{"formula": "MgScSn2", "sg": "No. 123", "xc": "AM05", "mean atomic volume [Å^3/atom]": 22}
{"formula": "Zn3CdO4", "sg": "No. 221", "xc": "vdW-DF3-opt2", "mean atomic volume [Å^3/atom]": 11}
{"formula": "Cu2Al3", "sg": "P-3m1", "xc": "optPBE-vdW", "mean atomic volume [Å^3/atom]": 15}
{"formula": "CaY2SnO6", "sg": "R3", "case": "+3% biaxial strain in the (10-10) plane", "xc": "DFT-PBEsol", "mean atomic volume [Å^3/atom]": 14}
{"formula": "TaMnRh2", "sg": "No. 123", "xc": "DFT-HSE06", "remark": "doubtful: it relaxed to a cell whose proportions differ from the given one's by over 8%", "mean atomic volume [Å^3/atom]": 15}
{"formula": "KScMnCl6", "sg": "No. 149", "xc": "DFT-HSE06", "mean atomic volume [Å^3/atom]": 29}
{"formula": "PdAl", "sg": "No. 198", "case": "under biaxial strain of +1% in the (001) plane", "xc": "DFT-PBEsol", "mean atomic volume [Å^3/atom]": 14}
{"formula": "Ta2MoNi", "sg": "No. 123", "xc": "DFT-r2SCAN", "mean atomic volume [Å^3/atom]": 16}
{"formula": "MnAlF5", "sg": "No. 71", "case": "under biaxial strain of +2.4% in the (100) plane", "xc": "DFT-PBEsol", "mean atomic volume [Å^3/atom]": 13, "experiment": "unstrained MnAlF5 (Cmcm): volume 12.03 Å³/atom (diffraction)"}
{"formula": "Ca2PbSnO6", "sg": "No. 14", "xc": "r2SCANh", "mean atomic volume [Å^3/atom]": 13}
{"formula": "Zr8MgAl", "sg": "No. 83", "xc": "PET-OMat-S (machine-learned potential)", "mean atomic volume [Å^3/atom]": 22}
{"formula": "FeCo4Pd", "sg": "No. 156", "xc": "SevenNet-l3i5 (machine-learned potential)", "mean atomic volume [Å^3/atom]": 12}
{"formula": "HfNi2Si2", "sg": "No. 139", "case": "pressure: 10 GPa", "xc": "DFT-PBEsol", "mean atomic volume [Å^3/atom]": 13}
{"formula": "InGaSSe2", "sg": "Cc", "xc": "PET-MAD-S 1.6+D3(BJ) (machine-learned potential)", "mean atomic volume [Å^3/atom]": 30}
{"formula": "ZnNi", "sg": "R-3m", "xc": "MS0", "mean atomic volume [Å^3/atom]": 12, "experiment": "ZnNi (Pm-3m): volume 12.30 Å³/atom (diffraction)"}
{"formula": "Cd2Zn3O5", "sg": "No. 160", "xc": "PET-OMAD-S (machine-learned potential)", "mean atomic volume [Å^3/atom]": 13}
{"formula": "WMo2Ru5", "sg": "No. 42", "xc": "DFT-r2SCAN", "mean atomic volume [Å^3/atom]": 14}
{"formula": "Co2AlSi", "sg": "Fm-3m", "case": "+1.6% biaxial strain in the (110) plane", "xc": "HISS", "mean atomic volume [Å^3/atom]": 11}
{"formula": "PdTeIBr", "sg": "P21/m", "xc": "rVV10", "mean atomic volume [Å^3/atom]": 29}
{"formula": "ScNbO4", "sg": "I41/amd", "xc": "DFT-HSE06", "mean atomic volume [Å^3/atom]": 13}
{"formula": "HgZnS2", "sg": "No. 8", "xc": "r2SCAN+rVV10", "mean atomic volume [Å^3/atom]": 22}
{"formula": "Y2Fe2CSi2", "sg": "No. 12", "xc": "DFT-PBEsol", "mean atomic volume [Å^3/atom]": 15}
{"formula": "Sc3Ni2Pt", "sg": "No. 164", "xc": "DFT-PBEsol", "mean atomic volume [Å^3/atom]": 16}
{"formula": "Si3GeS4Se4", "sg": "No. 1", "xc": "rVV10", "mean atomic volume [Å^3/atom]": 26}
{"formula": "TaPt2Ag", "sg": "I4/mmm", "xc": "LAK", "mean atomic volume [Å^3/atom]": 17}
{"formula": "Na2Mg2Si2O7", "sg": "No. 162", "xc": "DFT-r2SCAN", "mean atomic volume [Å^3/atom]": 11}
{"formula": "SnSiGe2", "sg": "No. 25", "xc": "HISS", "mean atomic volume [Å^3/atom]": 24}
{"formula": "TaTi2Fe3Co3Si3", "sg": "Imm2", "xc": "DFT-PBEsol", "mean atomic volume [Å^3/atom]": 12}
{"formula": "R-diniobium pentoxide", "case": "+2% strain applied along the [010] axis", "xc": "TM", "mean atomic volume [Å^3/atom]": 14, "experiment": "unstrained Nb2O5 (C2/m): volume 14.64 Å³/atom (diffraction)"}
{"formula": "RbSnGaF6", "sg": "No. 1", "xc": "DFT-PBEsol", "mean atomic volume [Å^3/atom]": 17}
{"formula": "Sc3CoAl3Ge2", "sg": "P-62m", "case": "+0.5% biaxial strain in the (10-10) plane", "xc": "DFT-r2SCAN", "mean atomic volume [Å^3/atom]": 17}
{"formula": "Zn2PdNi", "sg": "No. 123", "xc": "HISS", "mean atomic volume [Å^3/atom]": 13}